compound, symmetry, expt., functional, mean atomic volume [Å3/atom]
iron aluminate spinel, -, volume = 9.69 Å³/atom (diffraction), r²SCAN, 10
orthorhombic Fe2O9S2, "Cmce, No. 64", -, r²SCAN+U, 12
triclinic CdAg2SiTe3Se, "P1, No. 1", -, r²SCAN+rVV10, 29
Cd5TeS4, I-4, -, r²SCAN+rVV10, 27
orthorhombic Ag2GeTe2Se, "Cmc2_1, No. 36", -, r²SCAN+rVV10, 29
monoclinic BiSrSb, "P2_1/m, No. 11", -, r²SCAN+rVV10, 33
tetragonal In2Se2S, "I4_1md, No. 109", -, r²SCAN+rVV10, 33
MgZn2Se3, Cc, -, HSEsol, 23
trigonal In2Ti2N, "P-3m1, No. 164", -, r²SCAN, 16
cubic lanthanum hexaboride, "Pm-3m, No. 221", volume = 10.26 Å³/atom (diffraction), r²SCAN, 10
HfO2, P42/nmc, HfO2 (P21/c): volume = 11.53 Å³/atom (diffraction), HSE, 11
Cu2HgSiSe4, I-42m, -, r²SCAN+rVV10, 22
Sr6ScGa(BO3)6, R-3, -, HSE, 12
hexagonal Pr2Ca, "P6_3/mmc, No. 194", -, r²SCAN, 39
hexagonal Al3Mg2B10, "P6/mmm, No. 191", -, r²SCAN, 9
tetragonal Pd4SrSi2, "P4_2/mnm, No. 136", -, r²SCAN, 17
orthorhombic Zn2Au3Sr2, "Cmcm, No. 63", -, r²SCAN, 23
Sr4Cu2O7, P21/c, -, HSE, 14
trigonal Bi2La3Se, "P-3m1, No. 164", -, r²SCAN+rVV10, 33
LaMgCu, P-62m, -, r²SCAN, 24
tetragonal In2GeTe, "I-42d, No. 122", -, r²SCAN+rVV10, 32
trigonal Bi2Hg, "P-3m1, No. 164", -, r²SCAN, 34
triclinic copper tungstate, -, volume = 11.10 Å³/atom (diffraction), r²SCAN+U, 11
monoclinic HfSc5N5, "C2/m, No. 12", -, r²SCAN, 12
orthorhombic Ag2BaSiSe4, "I222, No. 23", -, r²SCAN, 26
aurostibite (gold diantimonide), -, volume = 24.60 Å³/atom (diffraction), optB86b-vdW, 26
LiYS2, R-3m, -, r²SCAN, 20
orthorhombic Ag3TeSe4, "Cmmm, No. 65", -, r²SCAN+rVV10, 22
Zn2CoTa2O8, C2/c, -, HSE, 11
Tb2MgTiO6, P21/c, -, r²SCANh, 11
Sc7C2Cl10, C2/m, -, r²SCAN, 20
Pb4Zr3TiO12, Pm, -, r²SCAN, 14